Simulation summary

- CaCuTeI (P$\bar{3}$m1): HSE06+D3 calculated electronic band gap 2.43 eV
- TlICl$_{2}$ (R$\bar{3}$m): HSE06 calculated electronic band gap 2.88 eV
- silver aluminium sulfide (P3m1): HSE06 calculated electronic band gap 2.89 eV; vs experiment: AgAlS2 (chalcopyrite, I-42d): band gap = 3.13 eV
- LuFeB$_{2}$ (Pnma): PBE calculated electronic band gap 0.00 eV
- CsHg$_{2}$Cl$_{5}$ (I4/mcm): DD-r2SCANH with spin-orbit coupling calculated electronic band gap 5.18 eV
- Y$_{2}$Mg$_{3}$P$_{4}$ (P6$_{3}$mc): r²SCAN calculated electronic band gap 0.56 eV
- Ge$_{3}$As$_{4}$ (I$\bar{4}$2m): optB86b-vdW calculated electronic band gap 0.00 eV
- NaAlSiTe4 (I222): HSE06 calculated electronic band gap 1.20 eV
- Hg3AsSe4Br (P63mc): HSE06 calculated electronic band gap 1.91 eV; vs experiment: optical gap = 2.1 eV (taken as an indirect gap, at an unstated temperature, from a Tauc plot of absorption, on a single crystal)
- carbon nitride imide (C$_{2}$HN$_{3}$): PBEsol calculated electronic band gap 4.28 eV
- RbAuTe (Cmcm): G0W0 with spin-orbit coupling calculated electronic band gap 3.06 eV
- GeAs (R3m): HSE06 calculated electronic band gap 0.22 eV; vs experiment: GeAs (monoclinic layered, C2/m): band gap = 0.8 eV (single crystal, 77 K, scanning tunnelling spectroscopy)
- BaCa$_{2}$PN (Cc): PBEsol calculated electronic band gap 1.06 eV
- CsHBr4 (Cm): HSE06 calculated electronic band gap 3.39 eV
- ThPtAu (I4/mmm): r²SCAN calculated electronic band gap 0.00 eV
- germanium monosulfide (C2/m): HSE06 calculated electronic band gap 1.47 eV; vs experiment: GeS (orthorhombic, Pnma): band gap = 1.65 eV (direct)